Calculated properties

cubic Sc<sub>2</sub>O<sub>3</sub> [Ia-3, no. 206] by GW (G0W0 from r2SCAN) -> computed largest energy gap near the Fermi level 6.239 eV, computed E<sub>gap</sub> (HOMO-LUMO) 6.239 eV; vs observed: optical gap 5.65 eV (polycrystal, Tauc analysis of the UV absorption edge)
LaPdAs [P63/mmc], Ge substituting for As, 1 in 8 by r²SCAN -> cell length a 4.397 Å, lattice parameter c 8.066 Å, doped-site bond distance d<sub>avg</sub>, averaged over the 3 nearest neighbours 2.526 Å, change in cell volume per atom 0.341 %
Al<sub>4</sub>NiIrRu<sub>4</sub>(110) surface [P4mm, no. 99], t<sub>film</sub> = 6.2 Å by HSE06 -> computed electronic band gap 0.0 eV
Zn<sub>2</sub>CuY<sub>3</sub> [P4/mmm, no. 123] by WC -> electronic density of states near the Fermi level (within about 0.4 eV) 0.880 states/eV per atom
Sn<sub>4</sub>ZnRu [I4/mcm, no. 140], Cu incorporated on the Ru sublattice, 1 out of 4 by PBEsol (remark: doubtful) -> energy of substitution 2.0 eV
Co<sub>4</sub>Fe<sub>8</sub>Si<sub>3</sub>Ge [P-43m, no. 215] by PBEsol -> E<sub>form</sub> -0.4 eV atom⁻¹
B2 PdCa(110) surface, t<sub>film</sub> = 14.7 Å by PBEsol -> electronic density of states near the Fermi level (within about 0.2 eV) 0.398 states/eV per atom
VMo2 [C2/m], (001) surface, 17.4 Å film by LDA -> electronic density of states near the Fermi level (within about 0.2 eV) 0.687 states/eV per atom
TaZr<sub>3</sub>Ca<sub>4</sub>N<sub>8</sub> [R-3m, no. 166], Hf incorporated on the Zr sublattice, 1 out of 6 by PBEsol -> energy of substitution -0.1 eV
Al<sub>3</sub>AgNi<sub>2</sub> [P4/mmm, no. 123] by HSE06 -> second-order elastic constant C<sub>33</sub> 144.4 GPa, second-order elastic constant C<sub>44</sub> 77.71 GPa, isotropic Poisson ratio (VRH) 0.311, polycrystalline longitudinal sound velocity 5.747 km s⁻¹, v<sub>t</sub> (polycrystal) 3.007 km s⁻¹, Θ<sub>D</sub> (elastic) 422.6 K
Zn<sub>2</sub>AgCu<sub>3</sub>Si<sub>2</sub>Te<sub>8</sub> [C2, no. 5] by PBEsol -> energy of mixing ΔE<sub>mix</sub> (reference states: Cu<sub>2</sub>ZnSiTe<sub>4</sub> and Ag<sub>2</sub>ZnSiTe<sub>4</sub>, both in space group I-42m) 3.816 meV atom⁻¹
ordered Sn<sub>0.5</sub>Ge<sub>0.25</sub>Si<sub>0.25</sub>(110) surface [I-42d, no. 122], film thickness: 6.4 Å, termination: H by MS1 -> conduction band minimum below the vacuum level 3.3 eV
β-Nb<sub>2</sub>C, Cd incorporated on the Nb sublattice, 1 out of 18 by r²SCAN -> energy of substitution 3.5 eV
Ti<sub>2</sub>Al<sub>2</sub>BaO<sub>8</sub> [P-3, no. 147] by HSEsol+SOC (remark: doubtful) -> reciprocal of the direction-averaged inverse hole effective mass 3.680 m_e
α-TiCl<sub>3</sub>, two-dimensional (2D) nanosheet, 2 monolayers by rev-vdW-DF2 -> electronic density of states near the Fermi level (within about 0.2 eV) 0.688 states/eV per atom, spin polarization near the Fermi level 99.91 %, largest local spin magnetic moment μ<sub>spin</sub> 0.835 μ_B
Pd<sub>5</sub>Mn [C2/m, no. 12] by r2SCAN+rVV10 (remark: not the ground state) -> electronic density of states near the Fermi level (within about 0.4 eV) 0.984 states/eV per atom, spin polarization near the Fermi level -5.48 %, largest local spin magnetic moment μ<sub>spin</sub> 4.299 μ_B
TiTaNb2Co8 [P3m1], Fe substituting for Co (site 4 of 4), 1 in 24 by r2SCAN+rVV10 (remark: doubtful) -> electronic density of states near the Fermi level (within about 0.4 eV) 1.207 states/eV per atom, spin polarization near the Fermi level -19.15 %, total spin moment per cell 36.6 μ_B, largest local spin magnetic moment μ<sub>spin</sub> 2.623 μ_B
Sb<sub>3</sub>Se<sub>2</sub> [R-3m, no. 166], neutral Sb monovacancy (3-fold site), Sb-rich environment, 35 atoms per supercell by PET-OMat-S (machine-learned potential) (remark: doubtful: it includes the strain energy of another functional's geometry) -> energy of formation 0.6 eV
InCaGe [P6<sub>3</sub>/mmc, no. 194] by HSE12 -> electronic density of states near the Fermi level (within about 0.4 eV) 0.142 states/eV per atom
Ni<sub>3</sub>Co<sub>3</sub>Mn<sub>2</sub> [P4mm, no. 99] by PBEsol (remark: doubtful) -> cell length a 3.478 Å, lattice parameter c 6.956 Å
AgNiCaGe(100) surface [P4/nmm, no. 129], t<sub>film</sub> = 7.9 Å by PBEsol -> surface energy γ 0.9 J/m²
MgY2Ni9 [R3m] by optB88-vdW (remark: doubtful: it includes the strain energy of another functional's geometry) -> E<sub>form</sub> -0.4 eV atom⁻¹
Al<sub>3</sub>CuCo [R3m, no. 160], neutral Co monovacancy, periodic cell with 35 atoms by PBEsol -> electronic density of states near the Fermi level (within about 0.4 eV) 0.647 states/eV per atom, spin polarization near the Fermi level -13.29 %, total spin moment per cell 3.873 μ_B, largest local spin magnetic moment μ<sub>spin</sub> 0.712 μ_B
SrP<sub>3</sub> [C2/m, no. 12] by SCAN -> computed largest energy gap near the Fermi level 0.639 eV, computed E<sub>gap</sub> (HOMO-LUMO) 0.639 eV